r²SCAN gives BaSc2ZrO6 [P4/mmm] (on the lattice of BaAl2ZrO6) an average electron effective mass of 0.61 m_0.

PBE gives Ba₂Co₃P₄ [Ibam] a formation enthalpy of -0.79 eV per atom.

In experiments on SiO2 (P41212) at ambient pressure, the volume is 14.11 Å³/atom (10 K, diffraction). non-SCC DFTB (tight binding) gives SiO₂ [P4₁2₁2] (at 4 GPa) a V/N of 10.9 A^3/atom.

PBE predicts that SmSbTe [P4/nmm] (+3% biaxial strain in the (110) plane) has a net spin moment of 1.82 μB/atom.

MACE-MPA-0 (machine-learned potential) predicts that TiMoCo4 [R-3m] has a Hill shear modulus of 78.20 GPa, a modulus of elasticity (Hill average) of 204.7 GPa, a C11 of 302.3 GPa, a C12 of 139.0 GPa, a C13 of 112.2 GPa and a C33 of 278.2 GPa.

LAK predicts that a nanosheet of PbP has an electron affinity χ of 4.74 eV.

PBEsol gives Sr2RuSnO6 [I4/m] an a-axis lattice constant of 5.587 Å, a c of 8.118 Å, a density of 6.436 g/cc and an average distance from each atom to its closest neighbor of 2.108 Å.

r²SCAN0 gives PbZnSeTe [R3m] (on the lattice of CdZnSeTe) a computed E_g (direct) of 2.472 eV.

RPBE gives LaAuCoGe₂ [I-4m2] a N(E) within ~0.2 eV of E_F of 0.513 states/eV per atom, a spin polarization near E_F of -33.55 % and a highest spin magnetic moment among all atomic sites of 1.332 μB.

Measurements on unstrained CaMg2Sb2 (P-3m1) find a volume of 28.51 Å³/atom (diffraction). MACE-MPA-0+D3(BJ) (machine-learned potential) gives CaMg₂Sb₂ [P-3m1] (+2.4% uniaxial strain along [1-100]) a V/N of 27.8 A^3/atom.

PBEsol gives η-Hf₃N₂ [R-3m] a computed energy band gap of 0.00 eV.

PBE predicts that Ni₂AuIn₃ [Cmmm] (+1% uniaxial strain along [010]) has a N(E) within ~0.2 eV of E_F of 0.528 states/eV per atom, an E(ε) − E(0) of 0.436 meV atom⁻¹ and a longitudinal stress in uniaxial tension (+) or compression (−) of 0.937 GPa.